Simulation summary

Calculations on ZnCd2SSe2 [Imm2] with PBE yield a formation energy of -0.65 eV per atom. With PBE+D3(BJ), we obtain for LuAgPF [R3m] a volume of 16.4 Å³ per atom. With TASK, we obtain for SnPbSeTe [Pmn2_1] (P = 6 GPa) a hole mass (harmonic mean over directions) of 0.217 m_e. With PET-OMat-S (machine-learned potential), we obtain for Ru2Ir5Co5 [P3m1] (ε_biax = -2.25% in the (0001) plane, all other strains zero) an energy relative to the unstrained cell of 26.46 meV/atom and a mean in-plane stress, positive in tension of -15.08 GPa. Calculations on Ga3AlSbAs3 [Pm] with SevenNet-0 (machine-learned potential) yield a formation energy of -0.32 eV per atom. Calculations on LiTaO3 [Cmcm] with PBE yield a volume of 14.4 Å³ per atom. Measurements on LiTaO3 (R3c) find a volume of 10.57 Å³/atom (293 K, diffraction). With WC, we obtain for full-Heusler Co2FeAl (ε_[001] = +1%, uniaxial) a mean Fermi velocity of 6.173 10⁵ m/s and a largest spin moment on one atom of 2.760 μB. Measurements on CoFe0.5Al0.5 (Pm-3m) find an ordered moment of 2.68 μB (film, 10 nm, for Fe, 300 K, XMCD sum rules). With TPSS, we obtain for TiW4 [C2/m] (remark: doubtful: it includes the strain energy of another functional's geometry) a formation energy of -0.06 eV per atom. With r2SCAN, we obtain for Pd2MnNiO4 [C2/m] a density of states within about 0.2 eV of the Fermi level of 0.280 states/eV per atom, a spin polarisation near the Fermi level of 43.61 % and a largest spin moment on one atom of 2.765 μB. With PBE, we obtain for MnO2 [P4_2nm] a volume of 9.4 Å³ per atom. Experimentally, MnO2 (P42/mnm) has a volume of 9.26 Å³/atom (diffraction). With r2SCAN, we obtain for ThSi2 [Fm-3m] a formation energy of 0.24 eV per atom. Measurements on ThSi2 (phase not stated) find a formation enthalpy of -41.7 kcal/mol (298 K). Calculations on Y2BiO2 [I4/mmm] (biaxially strained by -0.75% in the (001) plane) with PBE yield an energy relative to the unstrained cell of 1.424 meV/atom and a mean in-plane stress, positive in tension of -1.389 GPa. With SevenNet-0 (machine-learned potential), we obtain for Ag2TaNbO6 [R3] a volume of 12.7 Å³ per atom. With PBEsol, we obtain for TiCu [P-6m2] (biaxially strained by -1.6% in the (0001) plane) (remark: without LO-TO splitting) a highest zone-center phonon frequency of 254 cm⁻¹. With PET-OMat-S (machine-learned potential), we obtain for double perovskite Ca2TiSiO6 a volume of 10.5 Å³ per atom. When Ca2TiSiO6 (Fm-3m) is measured, the volume is 10.17 Å³/atom (diffraction). Calculations on Bi2LuAlO6 [R3] with PBE yield a mean electron effective mass of 1.12 electron masses. With PET-OMat-S (machine-learned potential), we obtain for W3Mn [R-3m] a formation energy of 0.10 eV per atom. Calculations on La2O3 [Pnma] with MACE-MPA-0 (machine-learned potential) yield an energy relative to the Ia-3 structure of 103.7 meV/atom. With GFN1-xTB (tight binding), we obtain for MoTi7N8 [P2/m] a volume of 9.2 Å³ per atom. With MEAM (force field), we obtain for α-Co a bulk modulus of 195 GPa. Experimentally, it has a bulk modulus of 191.4 GPa (300 K). Calculations on LiBiO3 [R-3c] with LDA (remark: without LO-TO splitting) yield a highest zone-center phonon frequency of 612 cm⁻¹. Calculations on SnGeSiN4 [Cm] with PBEsol yield a hole mass (harmonic mean over directions) of 0.647 m_e, a shear modulus (Hill average) of 156.6 GPa and a Young's modulus (Hill average) of 382.3 GPa. Calculations on GeBi2Te4 [R3m] (+3% biaxial strain in the (0001) plane, other dimensions held) with r²SCAN+rVV10 yield an energy relative to the unstrained cell of 16.15 meV/atom and a mean in-plane stress, positive in tension of 2.474 GPa. Calculations on Sr2TiRuO6 [P4/mmm] with MS2 yield a density of states within about 0.2 eV of the Fermi level of 0.382 states/eV per atom. With SevenNet-0 (machine-learned potential), we obtain for ZrTaF6 [Fm-3m] a volume of 19.0 Å³ per atom. Calculations on KLiAu2S2 [Amm2] with PBE (remark: doubtful) yield a mean electron effective mass of 0.46 electron masses. With PET-OMAD-S (machine-learned potential), we obtain for rubidium-intercalated graphite (RbC8) (ε_[010] = -1.2%, uniaxial) an energy relative to the unstrained cell of 3.461 meV/atom and a uniaxial stress, positive in tension of -7.003 GPa. With PBEsol, we obtain for Pd6AlBi [P4/mmm] a volume of 15.5 Å³ per atom. Calculations on CuGaS2 [P3m1] (biaxially strained by +2% in the (10-10) plane) with PET-OMAD-S (machine-learned potential) yield a volume of 18.9 Å³ per atom. Experiment gives unstrained CuGaS2 (I-42d) a volume of 18.75 Å³/atom (diffraction). Calculations on a sheet of InSe with vdW-DF-C09 (remark: doubtful) yield a hole mass (harmonic mean over directions) of 4.367 m_e. Calculations on zinc-blende BP with PBEsol yield a volume of 11.5 Å³ per atom. As measured, it has a volume of 11.77 Å³/atom (diffraction). Calculations on Y2ScGaN4 [R-3m] (-4.5% uniaxial strain along [1-100]) with PBEsol (remark: doubtful) yield a mean electron effective mass of 0.27 electron masses.